First-principles data

Y6ZnGaC2 [#225] by rev-vdW-DF2 => cell volume per atom 23 Å³/atom
ReMoS2Te2 [#156], biaxially strained by -1% in the (0001) plane by optB88-vdW => cell volume per atom 21 Å³/atom
SrReH9 [P63/mmc] by DFT-PBE => cell volume per atom 9 Å³/atom
cubic perovskite KTaO3, biaxially strained by -1% in the (001) plane by DFT-PBE => cell volume per atom 13 Å³/atom [measured: unstrained KTaO3 (Pm-3m): volume 12.69 Å³/atom (298 K, diffraction)]